GGA-PBEsol run on Cr3Rh13 (space group No. 38) finished: average volume per atom = 13 Å3/atom
r²SCAN run on In5PSb4 (space group I-4), at 3 GPa finished: average volume per atom = 31 Å3/atom
PET-OMat-S (machine-learned potential) run on C3Pb5Si4 (space group No. 6) finished: average volume per atom = 24 Å3/atom
r²SCAN run on tungsten dioxide (WO2) (space group No. 88) finished: average volume per atom = 11 Å3/atom; vs measured: WO2 (P21/c): volume = 11.09 Å³/atom (diffraction)
vdW-DF2 run on wurtzite-stannite copper zinc germanium selenide, under biaxial strain of +0.8% in the (100) plane finished: average volume per atom = 25 Å3/atom; vs measured: unstrained Cu2ZnGeSe4 (I-42m): volume = 21.73 Å³/atom (diffraction)
r²SCAN run on CN (space group No. 58), 4 GPa finished: average volume per atom = 6 Å3/atom
rigid-ion Morse (force field) run on ordered Mg0.4Zn0.6O (space group No. 44), under biaxial strain of -3% in the (001) plane finished: average volume per atom = 12 Å3/atom
DFT-LDA run on PbS4Sr3 (space group No. 123) finished: average volume per atom = 26 Å3/atom